DFT results

* SrB2PtO6 (R-3), -2.4% isotropic strain within the (0001) plane: SevenNet-0 (machine-learned potential) mean atomic volume 11.7 Å³ per atom
* Ta4CoFe3 (P4/mmm): HSE06 hybrid DFT mean atomic volume 14.8 Å³ per atom
* Pt2PdMn3 (P3m1), spins ferromagnetic: HSE06 hybrid DFT (remark: doubtful) mean atomic volume 16.0 Å³ per atom
* Mg2Sc2Au (I4/mmm): DFT-LDA mean atomic volume 20.2 Å³ per atom
* C4Si (R3m), [0001] axis strained uniaxially by -1.2%: PET-MAD-S 1.6+D3(BJ) (machine-learned potential) mean atomic volume 7.4 Å³ per atom
* Ta5VIrSb (Pmm2): SevenNet-l3i5 (machine-learned potential) mean atomic volume 17.5 Å³ per atom
* simple cubic BaBiO3, under 3 GPa: r2SCAN meta-GGA mean atomic volume 16.4 Å³ per atom; vs expt.: BaBiO3 (C2/m) at ambient pressure: volume = 16.42 Å³/atom (diffraction)
* TaCoIrAl5 (P2), Pmm2 ordering: r²SCAN+rVV10 mean atomic volume 14.2 Å³ per atom